Within r2SCAN, In2Pu in Cmmm, No. 65 (+0.75% biaxial strain in the (100) plane) (remark: not the ground state; doubtful: it relaxed to a cell whose proportions differ from the given one's by over 8%) is found to have a net magnetization of 0.00 μ_B/atom. Fe4TaW in P-3m1, No. 164 was studied in GAM, where its net magnetization equals 1.61 μ_B/atom. Within PBEsol, Sb2U in P4/nmm, No. 129 (remark: not the ground state) is found to have a net magnetization of 0.59 μ_B/atom. Within LDA, Co3GeRuSi3 in R3, No. 146 (-1% biaxial strain in the (0001) plane) is found to have a net magnetization of 0.08 μ_B/atom. BaFeO6Se in P312, No. 149 (on the lattice of BaFeTeO6) was studied in HSE06, where its net magnetization equals 0.22 μ_B/atom. AlCo2Mn in Fm-3m, No. 225 was studied in PBEsol, where its net magnetization equals 1.00 μ_B/atom. When it is measured, the saturation moment per atom is 1.018 μB. Co4RuZr in F-43m, No. 216 (+1% biaxial strain in the (001) plane) was studied in BEEF-vdW, where its net magnetization equals 1.08 μ_B/atom. HfSe4V in P21/m, No. 11 (spins ferromagnetic) was studied in LDA, where its net magnetization equals 0.17 μ_B/atom. Cr2O3 in Immm, No. 71 (spins parallel) was studied in PBEsol+U, where its net magnetization equals 1.20 μ_B/atom. Within PBEsol, Co3Pt in Pm-3m, No. 221 is found to have a net magnetization of 1.38 μ_B/atom. Within BEEF-vdW, MnNi5 in Cmmm, No. 65 is found to have a net magnetization of 1.02 μ_B/atom. Within r2SCAN, Bi2CoCrO6 in P-1, No. 2 is found to have a net magnetization of 0.40 μ_B/atom.